First-principles data

Boltzmann equation in r²SCAN+rVV10 gives Ba3SnS [#62] (temperature: 300) a r2SCAN BTE lattice thermal conductivity at 300 K, averaged over x, y and z of 0.89 W/m·K, a lowest directional κL at 300 K (r2SCAN, phonon BTE) of 0.79 W/m·K, an anisotropy factor κ_lat(max)/κ_lat(min) at T = 300 K from the BTE with the r2SCAN meta-GGA of 1.31, an average relative linewidth ⟨Γ/ω⟩ at 300 K from the r2SCAN phonon Boltzmann equation of 2.17 % and a wave-like tunneling fraction of the lattice thermal conductivity at 300 K from the Boltzmann transport equation with r2SCAN of 12.30 %.
Boltzmann equation in r²SCAN gives zinc metagermanate ilmenite (temperature: 300, grain: 20) a r2SCAN BTE lattice thermal conductivity at 300 K, averaged over x, y and z of 10.06 W/m·K, a lowest directional κL at 300 K (r2SCAN, phonon BTE) of 7.62 W/m·K, an anisotropy factor κ_lat(max)/κ_lat(min) at T = 300 K from the BTE with the r2SCAN meta-GGA of 1.48, an average relative linewidth ⟨Γ/ω⟩ at 300 K from the r2SCAN phonon Boltzmann equation of 1.77 %, a wave-like tunneling fraction of the lattice thermal conductivity at 300 K from the Boltzmann transport equation with r2SCAN of 3.63 % and a r²SCAN κl,avg at T = 300 K and grain size d = 20 nm of 3.9 W/m·K.
Boltzmann equation in r²SCAN gives Be2B2O5 [P21] (temperature: 300) a r2SCAN BTE lattice thermal conductivity at 300 K, averaged over x, y and z of 77.36 W/m·K, a κ_lat along the lowest-conductivity axis (T = 300 K, r²SCAN) of 63.0 W/m·K, an anisotropy factor κ_lat(max)/κ_lat(min) at T = 300 K from the BTE with the r2SCAN meta-GGA of 1.61, an average relative linewidth ⟨Γ/ω⟩ at 300 K from the r2SCAN phonon Boltzmann equation of 0.30 % and a wave-like tunneling fraction of the lattice thermal conductivity at 300 K from the Boltzmann transport equation with r2SCAN of 0.36 %.
Boltzmann equation in r²SCAN+rVV10 gives c-boron arsenide (temperature: 300) a r2SCAN BTE lattice thermal conductivity at 300 K, averaged over x, y and z of 1426.45 W/m·K, a lowest directional κL at 300 K (r2SCAN, phonon BTE) of 1426.45 W/m·K, an anisotropy factor κ_lat(max)/κ_lat(min) at T = 300 K from the BTE with the r2SCAN meta-GGA of 1.00, a r2SCAN+vdW average phonon linewidth-to-frequency ratio at 300 K of 0.0 % and a wave-like tunneling fraction of the lattice thermal conductivity at 300 K from the Boltzmann transport equation with r2SCAN of 0.04 %. Experiment gives it a thermal conductivity of 1200 W/(m K) (300 K).